Simulation summary

When PbSnO3 (phase not stated) is measured, the density is 8.1 g/cm³.
Task: estimate the DFT (PBEsol) result for PbSnO3 (space group P4mm, no. 99).
Answer: calculated density 9.034 g/cm3, average nearest-neighbor distance 2.137 Å, cell length a 4.078 Å, c-axis length 4.134 Å and mean distance d_avg of the 5 nearest atoms from the Sn site 2.045 Å

Task: estimate the DFT (PBE) result for CoRu (space group R-3m, no. 166) (remark: not the ground state; doubtful).
Answer: spin polarization ratio near the Fermi energy -14.34 % and highest spin moment of any atom 1.101 μB

Task: estimate the DFT (PBE) result for KGeAsCl2 (space group P-6m2, no. 187).
Answer: average volume per atom 30 A^3/atom

Task: estimate the rev-vdW-DF2 result for MoReS2Te2 (space group P3m1).
Answer: density of states within about 0.2 eV of the Fermi energy 0.494 states/eV per atom

Task: estimate the vdW-DF result for Ag2V3S6Te (space group P-62m, no. 189) (uniaxial strain ∥ [1-100]: +1.2%).
Answer: density of states within about 0.4 eV of the Fermi energy 0.470 states/eV per atom

Task: estimate the DFT (PBEsol) result for Mn2Fe3Co3 (space group Pmm2, no. 25) (uniaxial strain ∥ [100]: +3.6%) (remark: doubtful).
Answer: longest center-to-vertex distance in the Fe coordination polyhedron 2.520 Å and mean transverse normal strain -0.731 %

Q: What does DFT (PBE) give for high-temperature tetragonal NbPO5 ((001) in-plane biaxial strain of -2%)?
A: The strain component in the direction normal to (001) is 3.114 %.

Experimentally, unstrained BiI (C2/m) has a volume of 39.78 Å³/atom (diffraction).
Task: estimate the DFT-LDA result for β-BiI (space group C2/m, no. 12) ((100) in-plane biaxial strain of +3.6%).
Answer: average volume per atom 40 A^3/atom